Calculated properties

Calculations on the (010) surface of CuSc (Cmcm) (4.9 Å film) with DFT-PBEsol yield a work function Φ of 3.6 eV.

Experimentally, Ag (Fm-3m) has a volume of 17.06 Å³/atom (diffraction). Calculations on body-centered cubic metallic silver with vdW-DF-cx yield an atomic volume of 17 Å^3/atom.

As measured, BN (cubic, F-43m) has an electron affinity of -0.3 eV. Calculations on the (110) face of zincblende boron nitride (t_film = 5.1 Å) with PBE0@PBE yield an electron affinity χ of 3.0 eV.

Calculations on the (110) surface of Hf2TaNbC4 (P4/mmm) (6.8 Å film) with RPBE (remark: doubtful: it includes the strain energy of another functional's geometry) yield a γ_surf of 1.4 J/m2.

Calculations on a two-dimensional crystal of GeAsSe with DFT-PBEsol yield an ionisation energy of 5.7 eV.

Calculations on Ga3AlIn2Sb6 (Cm) with MACE-MPA-0 (machine-learned potential) (remark: doubtful: the cell and its end members may not have kept one structure) yield a ΔE_mix vs. Cm GaAlSb2 and Cm GaInSb2 of 5.114 meV per atom.

Calculations on TaNbP2O10 (P4mm, tetragonal) with DFT-r2SCAN yield a ΔHf of -2.7 eV per atom.

Calculations on the (001) surface of HfGe2 (Cmcm) (7.5 Å film) with DFT-PBE yield a γ_surf of 1.2 J/m2.